Calculated properties

DFT-LDA run on hcp Ag (P63/mmc), +2.4% biaxial strain in the (10-10) plane finished: volume = 16 Å3/atom; vs measured: unstrained Ag (P63/mmc): volume 17.81 Å³/atom (diffraction)
MACE-MPA-0 (machine-learned potential) run on PbSbAsO6 (P-31c), +1.2% (0001) biaxial strain finished: volume = 14 Å3/atom
PBE+D3(BJ) run on Ti3NaSe6 (P-3m1) finished: volume = 20 Å3/atom
GFN1-xTB (tight binding) run on Zr2Pt3S2Se8 (P-3m1), +3.6% uniaxial strain along [11-20] (remark: doubtful: it relaxed to a cell whose proportions differ from the given one's by over 8%) finished: volume = 20 Å3/atom